r2SCAN predicts that YRhWO6 (P2_1/c) has a volume of 12 Å³/atom.
r2SCAN gives MgZnBeO3 (C2/c) a volume of 10 Å³/atom.
r2SCAN+rVV10 predicts that AlAsO4 (P-62c) has a volume of 14 Å³/atom. In experiments on AlAsO4 (P3121), the volume is 13.68 Å³/atom (diffraction).
r2SCAN gives LaNiB (P2_13) a volume of 16 Å³/atom.
r2SCAN gives Sc2TiAl (I4/mmm) a volume of 20 Å³/atom.
r2SCAN gives InAlO (Pm) a volume of 16 Å³/atom.
PBEsol predicts that Cr2Mn2Fe2Si5 (Ibam) has a volume of 11 Å³/atom.
r2SCAN gives zinc-blende SnSi a volume of 27 Å³/atom.
r2SCAN gives Ti7Nb2Mn12AlSn2 (P-3m1) a volume of 16 Å³/atom.
r2SCAN predicts that TiMo2In (P4mm) has a volume of 17 Å³/atom.
r2SCAN+rVV10 predicts that Tm11Os4 (Fm-3m) has a volume of 23 Å³/atom.
r2SCAN predicts that Y3CuO5 (P31m) has a volume of 15 Å³/atom.
r2SCAN gives Li5Ni3N3 (P-62m) a volume of 11 Å³/atom.
HSEsol predicts that Ag3VO4 (P2_1/c) has a volume of 15 Å³/atom. In the lab, Ag3VO4 (C2/c) shows a volume of 14.58 Å³/atom (100 K, diffraction).
r2SCAN predicts that SrSc2O2 (P4/nmm) has a volume of 20 Å³/atom.
r2SCAN gives Y4SbO4I (C2/m) a volume of 20 Å³/atom.
r2SCAN predicts that Sr5Mo3O12 (P2_1/c) has a volume of 14 Å³/atom.
r2SCAN gives K5Hf3Ti4Te14 (P-3m1) a volume of 31 Å³/atom.
r2SCAN predicts that Cs3Na2Al3TiF18 (R3m) has a volume of 18 Å³/atom.
r2SCAN predicts that BaHg2(AsO4)2 (P-1) has a volume of 14 Å³/atom.
r2SCAN+rVV10 gives ZnNiSb2S5 (P2/c) a volume of 23 Å³/atom.
r2SCAN gives SrSnO2 (Pca2_1) a volume of 19 Å³/atom.
r2SCAN+rVV10 gives NiAs-type VTe a volume of 23 Å³/atom. As measured, it has a volume of 20.61 Å³/atom (diffraction).
r2SCAN+U+rVV10 predicts that Fe8O9(OH)6 (Pm) has a volume of 9 Å³/atom.
r2SCAN gives Ga5Ge2 (Aea2) a volume of 24 Å³/atom.
r2SCAN+rVV10 predicts that ScSbN (I4/mmm) has a volume of 18 Å³/atom.
r2SCAN+rVV10 gives MgTiTe (P4/nmm) a volume of 21 Å³/atom.
r2SCAN+rVV10 gives Mg2VSe4F (P21/m) a volume of 19 Å³/atom.
r2SCAN predicts that Ni3AlSn (P-3m1) has a volume of 14 Å³/atom.
r2SCAN gives BaFe2P4 (I4/mmm) a volume of 18 Å³/atom.
r2SCAN predicts that La2PdSiO6 (P2_1/c) has a volume of 14 Å³/atom.
r2SCAN predicts that MnAl2 (C2/c) has a volume of 14 Å³/atom.